Mg5Fe6O11 (space group C2) was studied in r2SCAN+U, where its maximum local magnetic moment equals 3.40 μ_B, its spontaneous magnetization equals 0.00 T and its ferromagnetic stabilization energy relative to the lowest competing magnetic order equals -21 meV per magnetic atom.

Within r2SCAN+U, Fe3Ti5O12 (space group P1) (remark: the magnetic order is undecided) is found to have a maximum local magnetic moment of 3.42 μ_B, a spontaneous magnetization of 0.55 T and a ferromagnetic stabilization energy relative to the lowest competing magnetic order of 0.5 meV per magnetic atom.

CoVAs2O6 (space group P4122) was studied in r2SCAN+U, where its maximum local magnetic moment equals 2.49 μ_B, its spontaneous magnetization equals 0.00 T and its ferromagnetic stabilization energy relative to the lowest competing magnetic order equals -31 meV per magnetic atom.

Within DFT-r2SCAN, NaCo3S4 (space group P-3m1) is found to have a maximum local magnetic moment of 2.13 μ_B, a spontaneous magnetization of 0.00 T and a ferromagnetic stabilization energy relative to the lowest competing magnetic order of -137.7 meV per magnetic atom.

KCr3S5 (space group C2/m) was studied in DFT-r2SCAN (remark: the magnetic order is undecided), where its maximum local magnetic moment equals 2.81 μ_B, its spontaneous magnetization equals 0.20 T and its ferromagnetic stabilization energy relative to the lowest competing magnetic order equals 0.0 meV per magnetic atom.

Cs2Ni2(TeO3)3 (space group R3m) was studied in r2SCAN+U, where its maximum local magnetic moment equals 1.71 μ_B, its spontaneous magnetization equals 0.00 T and its ferromagnetic stabilization energy relative to the lowest competing magnetic order equals -4 meV per magnetic atom.

Within r2SCAN+U, LiMn2FeO4 (space group I-42m) is found to have a maximum local magnetic moment of 3.96 μ_B, a spontaneous magnetization of 0.60 T and a ferromagnetic stabilization energy relative to the lowest competing magnetic order of -239.3 meV per magnetic atom.

Within r2SCAN+U, FeMoF6 (space group I4/m) is found to have a maximum local magnetic moment of 4.07 μ_B, a spontaneous magnetization of 0.19 T and a ferromagnetic stabilization energy relative to the lowest competing magnetic order of -73 meV per magnetic atom.

Eu2RhPd (space group Fm-3m) was studied in DFT-r2SCAN, where its maximum local magnetic moment equals 6.69 μ_B, its spontaneous magnetization equals 0.00 T, its absolute DOS spin polarization at EF equals 0.0 % and its ferromagnetic stabilization energy relative to the lowest competing magnetic order equals -8 meV per magnetic atom.

Mn3Fe3Si2 (space group Im-3m) was studied in DFT-PBE, where its maximum local magnetic moment equals 2.01 μ_B, its spontaneous magnetization equals 1.47 T, its absolute DOS spin polarization at EF equals 22 % and its ferromagnetic stabilization energy relative to the lowest competing magnetic order equals 83 meV per magnetic atom.

Within DFT-PBE, K2MnH6 (space group Fm-3m) is found to have a maximum local magnetic moment of 2.31 μ_B, a spontaneous magnetization of 0.00 T and a ferromagnetic stabilization energy relative to the lowest competing magnetic order of -1 meV per magnetic atom.

Within r2SCAN+U, Ba2MnFeO6 (space group R-3m) is found to have a maximum local magnetic moment of 3.96 μ_B, a spontaneous magnetization of 0.36 T and a ferromagnetic stabilization energy relative to the lowest competing magnetic order of -10 meV per magnetic atom.

Within DFT-r2SCAN, LiEuAlF6 (space group P21/c) (remark: the magnetic order is undecided) is found to have a maximum local magnetic moment of 6.76 μ_B, a spontaneous magnetization of 0.73 T and a ferromagnetic stabilization energy relative to the lowest competing magnetic order of 0.0 meV per magnetic atom.

Within DFT-r2SCAN, Ba2SrTaO6 (space group I4/m) is found to have a maximum local magnetic moment of 0.20 μ_B, a spontaneous magnetization of 0.07 T and a ferromagnetic stabilization energy relative to the lowest competing magnetic order of 7 meV per magnetic atom.

MgFeF6 (space group P21/c) was studied in r2SCAN+U (remark: the magnetic order is undecided), where its maximum local magnetic moment equals 3.31 μ_B, its spontaneous magnetization equals 0.00 T and its ferromagnetic stabilization energy relative to the lowest competing magnetic order equals -1 meV per magnetic atom.

Hf3Co8Ni12B6 (space group Fm-3m) was studied in DFT-r2SCAN (remark: the magnetic order is undecided), where its maximum local magnetic moment equals 0.97 μ_B, its spontaneous magnetization equals 0.31 T and its absolute DOS spin polarization at EF equals 22 %.

MgMn5As4 (space group Ima2) was studied in DFT-r2SCAN, where its maximum local magnetic moment equals 4.07 μ_B, its spontaneous magnetization equals 0.00 T and its ferromagnetic stabilization energy relative to the lowest competing magnetic order equals -443 meV per magnetic atom.

K2NiVF6 (space group Fm-3m) was studied in DFT-r2SCAN, where its maximum local magnetic moment equals 2.27 μ_B, its spontaneous magnetization equals 0.43 T and its ferromagnetic stabilization energy relative to the lowest competing magnetic order equals 8 meV per magnetic atom.

Ni2P2O7 (space group C2/m) was studied in r2SCAN+U, where its maximum local magnetic moment equals 1.74 μ_B, its spontaneous magnetization equals 0.00 T and its ferromagnetic stabilization energy relative to the lowest competing magnetic order equals -4 meV per magnetic atom.

Within r2SCAN+U, NiFeCrO4 (space group Imma) is found to have a maximum local magnetic moment of 3.73 μ_B, a spontaneous magnetization of 0.00 T and a ferromagnetic stabilization energy relative to the lowest competing magnetic order of -145 meV per magnetic atom. Experimentally, NiFeCrO4 (spinel, Fd-3m) has a saturation moment per atom of 0.057 μB (4 K).

RbCoO2 (space group Pna21) was studied in r2SCAN+U, where its maximum local magnetic moment equals 2.70 μ_B, its spontaneous magnetization equals 0.00 T and its ferromagnetic stabilization energy relative to the lowest competing magnetic order equals -261 meV per magnetic atom.

Y3Al3Cr2O12 (space group Ia-3d) was studied in r2SCAN+U (remark: the magnetic order is undecided), where its maximum local magnetic moment equals 2.47 μ_B and its spontaneous magnetization equals 0.31 T.

Rb2MoF6 (space group P-3m1) was studied in r2SCAN+U (remark: the magnetic order is undecided), where its maximum local magnetic moment equals 1.11 μ_B, its spontaneous magnetization equals 0.16 T and its ferromagnetic stabilization energy relative to the lowest competing magnetic order equals 0.0 meV per magnetic atom.

L11 CoPt was studied in DFT-PBE, where its maximum local magnetic moment equals 1.94 μ_B, its spontaneous magnetization equals 0.92 T, its absolute DOS spin polarization at EF equals 63 % and its ferromagnetic stabilization energy relative to the lowest competing magnetic order equals 96 meV per magnetic atom. As measured, CoPt (L1_0, P4/mmm) has a saturation magnetisation of 1.01 T. As measured, CoPt (P4/mmm) has an ordered moment of 1.7 μB (powder, for Co, neutron diffraction).